{"compound": "GaAlN2", "space_group": "P-6m2", "method": "PBEsol", "remark": "without LO-TO splitting", "highest-frequency Γ mode without LO–TO splitting [1/cm]": 672}
{"compound": "hexagonal AlBNAs", "space_group": "P-6m2", "method": "PET-MAD-S 1.6+D3(BJ) (machine-learned potential)", "remark": "without LO-TO splitting", "highest-frequency Γ mode without LO–TO splitting [1/cm]": 961}
{"compound": "L12 Pt3Sn", "system": "under biaxial strain of -2.25% in the (110) plane", "method": "PBE", "remark": "without LO-TO splitting", "highest-frequency Γ mode without LO–TO splitting [1/cm]": 175}
{"compound": "rhombohedral AgYF2I2", "space_group": "R3m", "method": "SevenNet-l3i5+D3(BJ) (machine-learned potential)", "remark": "without LO-TO splitting", "highest-frequency Γ mode without LO–TO splitting [1/cm]": 529}
{"compound": "tetragonal Na2La2Si3O10", "space_group": "I4/mmm", "method": "SevenNet-l3i5+D3(BJ) (machine-learned potential)", "remark": "without LO-TO splitting", "highest-frequency Γ mode without LO–TO splitting [1/cm]": 1069}
{"compound": "orthorhombic GeSb2SeTe3", "space_group": "Imm2", "method": "SevenNet-0 (machine-learned potential)", "remark": "without LO-TO splitting", "highest-frequency Γ mode without LO–TO splitting [1/cm]": 184}
{"compound": "TiO2", "space_group": "P3221", "system": "on the lattice of GeO2", "method": "PBE", "remark": "without LO-TO splitting", "highest-frequency Γ mode without LO–TO splitting [1/cm]": 885, "expt.": "unstrained TiO2 (rutile, P42/mnm): highest zone-centre phonon = 826 cm⁻¹ (Raman)"}
{"compound": "rhombohedral BaAl2B2O7", "space_group": "R32", "system": "+3% biaxial strain parallel to (0001), zero out-of-plane strain", "method": "PBEsol", "remark": "without LO-TO splitting", "highest-frequency Γ mode without LO–TO splitting [1/cm]": 1217}